* Ti2Ru4PtAl3 (R3m, rhombohedral), neutral Ru vacancy (site 2 of 4), 30-atom cell, from the pure elements: PET-OMAD-S (machine-learned potential) formation enthalpy 2.5 eV
* AuCoS2 (P2/c, monoclinic), Hg on the Au site, 1 in 8: r²SCAN lattice parameter a 6.824 Å, cell parameter along the b axis 3.368 Å, lattice constant c 5.888 Å, mean distance between the dopant and its 2 nearest neighbours 2.493 Å, per-atom volume change ΔV/V0 0.912 %
* (100) Cs2GeI4 surface (I4/mmm, tetragonal), 14.5 Å film: HSE06 mean distance to the closest neighbouring atom 3.226 Å, distance between the top and bottom atomic planes of the slab 12.27 Å, shortest interatomic distance 2.786 Å
* (100) LaScP surface (I4/mmm, tetragonal), 4.2 Å film: HISS+SOC E_vac − EF 2.9 eV
* Rb2ZrCl4Br2 (I4/m, tetragonal): PET-MAD-S 1.6+D3(BJ) (machine-learned potential) compression modulus 15 GPa
* vanadium(V) oxyfluoride (VOF3), neutral O vacancy in a sheet, 40-atom cell, from the pure elements: r²SCAN formation enthalpy 2.4 eV
* Be2Hf (P6/mmm, hexagonal): r2SCAN+SOC (remark: doubtful: it includes the strain energy of another functional's geometry) heat of formation -0.2 eV per atom
* (010) CdZnSSe surface (Pm, monoclinic), 6.0 Å film: HSE06 calculated VBM–CBM gap 3.1 eV; vs lab value: Cd0.5Zn0.5S0.5Se0.5 (wurtzite, P63mc): band gap 2.45 eV (film, 300 K, optical transmission)
* OsRuP4 (P2/m), (110) surface, 10.1 Å film: SevenNet-0 (machine-learned potential) surface energy γ 0.5 J/m2
* B11 TiAg (P4/nmm), Hf substituting for Ti, 1 in 16: MACE-MPA-0 (machine-learned potential) energy of substitution 0.0 eV
* Zr5AgIn4 (P4/mmm, tetragonal), Cd on the In site (site 1 of 2), 1 in 16: SevenNet-0 (machine-learned potential) energy of substitution 0.3 eV
* Pt5Ni4Cu (P4/mmm, tetragonal): EAM (force field) compression modulus 211 GPa